Calculated properties

Within r2SCAN, CaPtSiO$_{5}$ (P2$_{1}$2$_{1}$2$_{1}$) is found to have a volume of 12.1 Å³ per atom. Within r²SCANh, Y$_{7}$Sc$_{4}$AsN$_{12}$ (P3m1) is found to have a formation energy of -1.75 eV per atom. Sr$_{4}$Ti$_{4}$CN$_{7}$ (P$\bar{4}$2m) was studied in r2SCAN, where its density equals 4.61 g/cm³, its energy above competing phases equals 106 meV/atom, its cohesive energy equals 5.56 eV/atom and its states at Fermi level equals 0.32 per eV per atom. RbNaLu$_{2}$O$_{4}$ (P$\bar{6}$m2) was studied in r2SCAN, where its binding energy of a hydrogen-like donor equals 43.41 meV, its orbital radius of a hydrogen-like donor equals 12.2 Å and its static permittivity that screens a point charge equals 13.5. The (100) face of YInAl$_{2}$O$_{6}$ (Pmc2$_{1}$) was studied in r2SCAN, where its ionization potential equals 5.82 eV. Within a hybrid's calculation of manganese's light (HSE06 ΔSCF on r²SCAN+U's structure, scaled to measurement), CaTe$_{2}$O$_{5}$ (P4$_{2}$/nbc) (ion: Mn2+) is found to have an energy of Mn²⁺'s emission of 1.99 eV. Within r2SCAN, the (001) face of OsSi$_{4}$P$_{4}$ (P1) (remark: may be polar) is found to have a surface energy of 1.57 J/m². Within derived from the study of a defect (r²SCAN, against HSE06's band edges), and from the study of self-trapping (r²SCAN, with the carrier's self-interaction removed), interstitial H in Sc2Mo3O12 (Pbcn) is found to have a cost of replacing a hole by a proton of -1.84 eV. The (100) face of TlGaO$_{2}$(OH)$_{2}$ (P2$_{1}$/m) was studied in r²SCAN+rVV10, where its semilocal ionisation energy equals 7.41 eV and its semilocal electron affinity equals 5.76 eV. Within r²SCAN+U, V3O5 (P-1) is found to have a density of 4.69 g/cm³ and an energy above competing phases of -10 meV/atom. In experiments on V3O5 (low-temperature phase, P2/c), the density is 4.72 g/cm³ (298 K, calculated from X-ray cell). The (110) face of La$_{3}$Al$_{5}$O$_{12}$ (Ia$\bar{3}$d) was studied in r2SCAN, where its surface energy equals 1.20 J/m². NaTh$_{2}$S$_{3}$ (C2/m) was studied in r2SCAN, where its net magnetic moment equals 0.00 μB per atom. OsW$_{17}$S$_{36}$ (Amm2) was studied in vdW-DF3-opt2, where its formation energy equals -0.84 eV per atom. Within r²SCAN+rVV10, against HSE06's band edges, the point defect P$_{S}$ in BaZn$_{3}$S$_{4}$ (P3$_{1}$21) is found to have a defect's donor level, below the conduction-band bottom of 2.43 eV, a defect's acceptor level, above the valence-band top of 1.35 eV, a defect's deepest level, from the nearer band edge of 1.35 eV, a peak energy of the acceptor's emission of 1.47 eV and a defect's classical barrier to capture of 1.35 eV. Ni$_{2}$InSn$_{2}$Sb (R$\bar{3}$m) was studied in PBEsol, where its volume equals 19.8 Å³ per atom. Sn$_{7}$O$_{8}$ (P2$_{1}$/c) was studied in HSE06, where its theoretical least direct gap equals 1.42 eV.